First-principles data

cubic TiLi₂Al (Fm-3m, No. 225); DFT-PBEsol; mean atomic volume: 14.4 Å3/atom
monoclinic Ge₅C₃ (Cm, No. 8), +1.5% biaxial strain in the (001) plane; PET-MAD-S 1.6 (machine-learned potential); mean atomic volume: 14.8 Å3/atom
orthorhombic CdZn₅S₆ (Amm2, No. 38); PBE+D3(BJ); mean atomic volume: 22.8 Å3/atom
cubic ordered Sn₀.₃₇₅Si₀.₁₂₅Ge₀.₅ (P-43m, No. 215), +1.6% biaxial strain in the (001) plane; PET-MAD-S 1.6 (machine-learned potential); mean atomic volume: 27.3 Å3/atom
orthorhombic Co₂NiSi₆ (Immm, No. 71); PET-OMAD-S (machine-learned potential); mean atomic volume: 12.6 Å3/atom
cubic tellurium (Pm-3m, No. 221), at 2 GPa; SevenNet-0 (machine-learned potential); mean atomic volume: 31.5 Å3/atom; vs experiment: Te (P3121) at ambient pressure: volume 33.94 Å³/atom (diffraction)
tetragonal ordered PbS₀.₅Se₀.₅ (P4/mmm, No. 123); BLYP; mean atomic volume: 31.0 Å3/atom
CoGe (Pnma); MACE-MPA-0 (machine-learned potential); mean atomic volume: 13.2 Å3/atom
trigonal Ba₃SiSe (P3m1, No. 156); vdW-DF-cx; mean atomic volume: 37.8 Å3/atom
orthorhombic PdPt₂Ni (Pmmm, No. 47); DFT-PBE; mean atomic volume: 14.5 Å3/atom
cubic NaNbF₃ (Pm-3m, No. 221), at 12 GPa; DFT-PBEsol; mean atomic volume: 13.8 Å3/atom
MoWN2 (P-6m2), P-6m2 order with 25% unlike pairs; DFT (r2SCAN); mean atomic volume: 10.2 Å3/atom
Ta5W3C8 (R-3m); DFT (r2SCAN); mean atomic volume: 10.8 Å3/atom
tetragonal W₅Co₂MnNi₂ (P4/mmm, No. 123); MACE-MPA-0 (machine-learned potential); mean atomic volume: 13.3 Å3/atom
tetragonal bismuth oxyselenide (I4/mmm, No. 139); DFT-PBE; mean atomic volume: 19.1 Å3/atom; vs experiment: volume 18.49 Å³/atom (diffraction)
Sr2HfZrN4 (C2/m); SevenNet-l3i5 (machine-learned potential); mean atomic volume: 14.6 Å3/atom
hexagonal tantalum nitride (P6₃/mmc, No. 194); r²SCAN+SOC; mean atomic volume: 10.6 Å3/atom; vs experiment: volume 9.89 Å³/atom (diffraction)
hexagonal WMoSe₂Te₂ (P-6m2, No. 187), -1.2% biaxial strain in the (0001) plane; DFT (LDA); mean atomic volume: 21.3 Å3/atom
tetragonal Mg₂ZnO₃ (I4/mmm, No. 139), +1.5% biaxial strain in the (001) plane; DFT-PBE; mean atomic volume: 10.0 Å3/atom
hexagonal AgCu₂Sn (P-6m2, No. 187); DFT (LDA); mean atomic volume: 15.6 Å3/atom
rhombohedral As₈Te₉ (R-3m, No. 166), -1.5% biaxial strain in the (0001) plane; PBE+D3(BJ); mean atomic volume: 25.8 Å3/atom
CaO2 (I4/mmm); PET-OMat-S (machine-learned potential); mean atomic volume: 12.8 Å3/atom
monoclinic MgZn₂O₃ (Cm, No. 8), Cm order with 39% unlike pairs; MACE-MPA-0+D3(BJ) (machine-learned potential); mean atomic volume: 12.1 Å3/atom
tetragonal TaSbO₅ (I4mm, No. 107); DFT-PBE; mean atomic volume: 18.8 Å3/atom
tetragonal InNaO (P4/mmm, No. 123), -1.2% biaxial strain in the (001) plane; PET-OMAD-S (machine-learned potential); mean atomic volume: 16.4 Å3/atom
YP (Fm-3m); DFT (LDA); mean atomic volume: 21.5 Å3/atom; vs experiment: volume 22.69 Å³/atom (diffraction)
orthorhombic CrTiHfN₃ (Imm2, No. 44), -1% biaxial strain in the (001) plane; PET-OMat-S (machine-learned potential); mean atomic volume: 10.0 Å3/atom
RbCa4AsO3 (P-6m2), -1.6% uniaxial strain along [0001]; PET-OMat-S (machine-learned potential); mean atomic volume: 24.8 Å3/atom
B1 sodium iodide, at 2 GPa; DFT-PBE; mean atomic volume: 31.4 Å3/atom; vs experiment: NaI (Fm-3m) at ambient pressure: volume 33.90 Å³/atom (diffraction)
monoclinic ordered Al₀.₅Ga₀.₅As (Pm, No. 6); DFT-PBEsol; mean atomic volume: 23.0 Å3/atom
Cu2O (Pn-3m); PBE+D4; mean atomic volume: 12.9 Å3/atom; vs experiment: volume 12.97 Å³/atom (diffraction)
rhombohedral Ta₂WN₃ (R32, No. 155); SevenNet-l3i5 (machine-learned potential); mean atomic volume: 10.5 Å3/atom